pyrochlore La2Sn2O7: theory against experiment

### Formation energy
| source | value | notes |
|---|---|---|
| lab | -3091 kJ/mol, or -2.912 eV/atom | formation enthalpy, drop solution calorimetry with the oxides' enthalpies |
| HSE06 | -2.636 eV/atom | calculated |
| r2SCAN | -2.813 eV/atom | calculated |
| r²SCAN+rVV10 | -2.884 eV/atom | calculated |
| LDA | -2.888 eV/atom | calculated |
| HSEsol | -2.726 eV/atom | calculated |
| r²SCANh | -2.825 eV/atom | calculated |

### Bulk modulus
| source | value | notes |
|---|---|---|
| lab | 188.9 GPa | powder, ultrasonic resonance |
| r2SCAN | 173 GPa | calculated |
| r²SCAN+rVV10 | 177 GPa | calculated |

### Lattice constant a
| source | value | notes |
|---|---|---|
| lab | 10.697 Å | cubic pyrochlore, powder XRD |
| lab | 10.703 Å | pyrochlore, neutron powder diffraction |
| PBEsol | 10.7 Å | calculated |
| HSE06 | 10.7 Å | calculated |
| r2SCAN | 10.73 Å | calculated |